Relaxed structures from a DFT study of Ag on Si's site in GeSi (F-43m)

They can include metastable forms and reference structures, such as a clean host or a free molecule. Learned potentials proposed many of the starting structures, and made any amorphous part.

A periodic cell (AgGe27Si26, atomic moments summing to 0.6 μB), relaxed in DD-RSH-CAM:
54
Lattice="-8.3202 0 8.3202 0 8.3202 8.3202 -8.3202 8.3202 0" pbc="T T T"
Ge -5.538 5.555 0.016
Ge -2.774 5.534 2.776
Ge -8.297 5.553 2.779
Ge -5.495 8.31 2.833
Si -9.676 9.649 4.147
Si -4.161 4.142 4.152
Si -6.88 6.922 4.161
Ge -5.537 5.533 5.541
Ge -2.769 8.309 5.546
Ge -11.086 11.091 5.548
Ge -8.284 8.288 5.551
Ge -5.518 11.061 5.553
Ge -8.317 13.854 5.555
Si -6.957 4.167 6.905
Si -9.709 6.933 6.93
Si -4.148 6.917 6.929
Si -6.92 9.698 6.939
Si -9.689 12.459 6.946
Si -12.492 9.65 6.955
Ge -5.494 2.895 8.247
Ge -0.06 8.304 8.242
Ge -8.319 5.547 8.315
Ge -5.537 8.296 8.319
Ge -8.303 11.071 8.334
Ge -2.769 11.067 8.304
Ge -11.077 13.856 8.318
Ge -11.089 8.291 8.352
Si -9.719 4.162 9.679
Si -6.927 6.921 9.708
Ag -15.247 9.678 9.703
Si -9.698 9.697 9.715
Si -4.155 9.697 9.7
Si -12.458 12.472 9.74
Si -6.925 12.482 9.709
Si -9.688 15.242 9.692
Si -12.481 6.927 9.754
Ge -8.317 8.296 11.098
Ge -11.085 11.059 11.116
Ge -5.547 11.072 11.086
Ge -13.853 13.867 11.101
Ge -11.087 16.617 11.074
Ge -8.374 2.893 11.152
Si -9.706 6.917 12.486
Si -12.462 9.658 12.496
Si -6.932 9.697 12.477
Si -15.214 12.477 12.505
Si -9.694 12.479 12.472
Si -12.464 15.25 12.488
Ge -8.33 11.066 13.861
Ge -11.085 13.847 13.87
Ge -13.881 16.614 13.864
Si -9.722 9.674 15.231
Si -12.481 12.48 15.263
Si -15.267 15.237 15.259

A periodic cell (AgGe27Si26, charge -1), relaxed in DD-RSH-CAM:
54
Lattice="-8.3202 0 8.3202 0 8.3202 8.3202 -8.3202 8.3202 0" pbc="T T T"
Ge -2.784 5.532 2.764
Ge -5.553 8.298 2.785
Si -6.885 6.909 4.148
Si -9.643 9.686 4.104
Si -4.165 4.142 4.152
Ge -5.55 5.535 5.533
Ge -8.291 8.293 5.526
Ge -11.094 11.072 5.543
Ge -8.321 13.849 5.553
Si -6.96 4.185 6.902
Si -4.147 6.92 6.917
Si -9.725 6.955 6.92
Si -6.925 9.698 6.925
Si -9.704 12.458 6.937
Si -12.539 9.687 6.989
Ge -5.553 2.933 8.31
Ge -8.334 5.566 8.303
Ge -11.121 8.297 8.35
Ge -5.536 8.302 8.312
Ge -8.315 11.067 8.326
Ge -11.085 13.853 8.321
Ge -5.544 13.862 8.32
Ge -8.322 16.607 8.293
Si -9.717 4.177 9.684
Si -6.933 6.933 9.707
Ag -15.259 9.707 9.691
Si -9.719 9.699 9.714
Si -4.146 9.698 9.698
Si -12.463 12.5 9.733
Si -6.933 12.475 9.706
Si -9.692 15.229 9.655
Si -12.498 6.914 9.758
Ge -8.302 2.927 11.102
Ge -8.33 8.302 11.102
Ge -11.118 11.057 11.114
Ge -5.55 11.066 11.086
Ge -13.847 13.893 11.111
Ge -8.32 13.863 11.093
Ge -11.063 16.618 11.064
Si -9.723 6.918 12.49
Si -12.497 9.626 12.467
Si -6.939 9.697 12.488
Si -15.221 12.507 12.508
Si -9.703 12.459 12.475
Si -12.457 15.277 12.498
Ge -13.843 11.058 13.85
Ge -11.097 8.335 13.861
Ge -8.339 11.056 13.886
Ge -11.091 13.843 13.868
Ge -13.894 16.614 13.89
Si -9.693 9.624 15.26
Si -12.478 12.458 15.262
Si -15.3 15.218 15.256
Ge -11.062 11.056 16.622
